DFT results

MgPb2SnS4 (C2/m) (on the lattice of MgPb2SnSe4) was studied in HISS+SOC, where its calculated band gap equals 1.1 eV.
Within r2SCAN meta-GGA, Ge2N2O (Cc) (remark: doubtful: two programs disagree under PBEsol) is found to have an energy of formation of -0.6 eV per atom.
In2B2O4SeS (No. 8) was studied in DFT (PBEsol) (remark: without LO-TO splitting), where its top optical phonon equals 1448 cm⁻¹.
ordered GeS0.2Se0.2Te0.6 (No. 8) (-2% biaxial strain in the (001) plane) was studied in PET-OMAD-S (machine-learned potential), where its volume equals 24 Å³ per atom.
Li2YScI8 (C2/m) was studied in PET-OMat-S+D3(BJ) (machine-learned potential), where its shear modulus (Hill average) equals 7.60 GPa, its Young's modulus (Hill average) equals 19.58 GPa, its highest zone-centre vibration of the computed cell equals 273.5 cm⁻¹, its energy of mixing from LiYI4 and LiScI4 in the P2/m structure equals 2.065 meV/atom and its Poisson's ratio (Hill average) equals 0.288.
LiK3S2 (P-4m2) was studied in DFT-LDA (remark: doubtful: it includes the strain energy of another functional's geometry), where its energy of formation equals -1.1 eV per atom.
Within B3LYP, strontium metaborate (SrB2O4) (No. 66) (on the lattice of CaB2O4) is found to have a calculated smallest direct gap of 7.758 eV.
Within DFT-LDA, B1 cesium fluoride (-0.8% uniaxial strain along [001]) is found to have a volume of 24 Å³ per atom. In the lab, unstrained CsF (Fm-3m) shows a volume of 27.11 Å³/atom (diffraction).
Within B3PW91, GaBNAs (No. 187) (-0.5% biaxial strain in the (0001) plane) is found to have a calculated smallest direct gap of 1.063 eV.
Within r2SCAN meta-GGA, AlInCuLiTe4 (No. 82) is found to have a volume of 30 Å³ per atom.
Within r2SCAN meta-GGA, ZnLuCa (No. 107) is found to have a resistivity times mean free path, ρλ (in the basal plane) of 19.11 10⁻¹⁶ Ω m² and a resistivity times mean free path, ρλ (along c) of 16.46 10⁻¹⁶ Ω m².
Within r2SCAN meta-GGA, θ-Al2O3 (C2/m) is found to have a shortest distance from O to its first shell of neighbours of 1.754 Å and a longest distance from O to its first shell of neighbours of 1.997 Å.
NaLiO2 (P-6m2) was studied in CAM-B3LYP (remark: doubtful: the cell and its end members may not have kept one structure), where its energy of mixing from LiO and NaO in the P-6m2 structure equals 192.4 meV/atom.
Within r2SCAN+D3(BJ), Ta2O5 (Pmmn) is found to have a calculated smallest direct gap of 3.296 eV. As measured, Ta2O5 (Amm2) has a band gap of 4.0 eV (powder, diffuse reflectance).
Ag2CuO (No. 12) was studied in HSE06 hybrid DFT, where its density of states within about 0.4 eV of the Fermi level equals 0.116 states/eV per atom and its energy of mixing from Ag3O and Cu3O in the P-31m structure equals 10.25 meV/atom.
PtSnZrS4Se2 (No. 8) was studied in rVV10, where its energy of formation equals -0.8 eV per atom.